DFT results

HSE06+D3(BJ) run on TiSn₃S₄Se₄ (No. 156) finished: theoretical band gap = 0.94 eV
LDA (VWN) run on LaCuSb (No. 187) finished: theoretical band gap = 0.00 eV
HSE run on LaNi2PC (Cmcm) finished: theoretical band gap = 0.00 eV
vdW-DF2 run on CuFe₂IO₆ (No. 146) finished: theoretical band gap = 0.48 eV
GW (G0W0 from r2SCAN) run on PtN2 (Pa-3), +0.8% biaxial strain in the (001) plane finished: theoretical band gap = 2.01 eV
HSE run on YGe₃ (No. 63), +1% uniaxial strain along [010] finished: theoretical band gap = 0.00 eV
HSE run on InGa₃P₂As₂ (No. 160) finished: theoretical band gap = 0.99 eV
HSE run on CaMnSi2O6 (R-3), -1% uniaxial strain along [11-20] finished: theoretical band gap = 3.40 eV
HSE run on rocksalt lead(II) selenide, +2.4% biaxial strain in the (110) plane finished: theoretical band gap = 0.68 eV [experiment: unstrained PbSe (Fm-3m): band gap 0.27 eV (powder, diffuse reflectance)]
DD-r2SCANH run on ordered Ga₀.₅Al₀.₅As (No. 25), on the lattice of GaAlP2 finished: theoretical band gap = 1.98 eV
GGA-PBEsol run on MgY₂In (No. 225), on the lattice of MgSc2In finished: theoretical band gap = 0.00 eV
HISS run on Al₅N₂AsSb₂ (No. 160) (remark: doubtful: it relaxed to a cell whose proportions differ from the given one's by over 8%) finished: theoretical band gap = 0.00 eV